Calculated properties

vdW-DF-cx predicts that orthorhombic Ti3IrO [Cmcm] has a theoretical energy band gap of 0.0 eV.
HSE06 gives MoF3 [R-3c] a theoretical energy band gap of 4.0 eV.
HSE06 predicts that orthorhombic scandium orthoniobate [Cmcm] has a theoretical energy band gap of 3.8 eV. As measured, ScNbO4 (monoclinic wolframite-type, P2/c) has a band gap of 4.8 eV (powder, UV-vis diffuse reflectance).
optB86b-vdW predicts that monoclinic diantimony tritelluride [C2/m] has a theoretical energy band gap of 0.0 eV. Experiment gives Sb2Te3 (layered quintuple-layer structure, R-3m) a band gap of 0.2 eV (scanning tunneling spectroscopy).
HSE06 gives monoclinic TlV5Se8 [Cm] a theoretical energy band gap of 0.8 eV.
G0W0 with spin-orbit coupling predicts that Ga4Sb3As [I-42m] has a theoretical energy band gap of 0.7 eV. In the lab, GaAs0.25Sb0.75 (alloy, F-43m) shows a band gap of 0.68 eV (polycrystal, 300 K, optical).
HSE06 gives monoclinic AgAuO2 [P2_1/c] a theoretical energy band gap of 1.8 eV.
HSE06 predicts that MgHfO3 [R3c] has a theoretical energy band gap of 6.9 eV.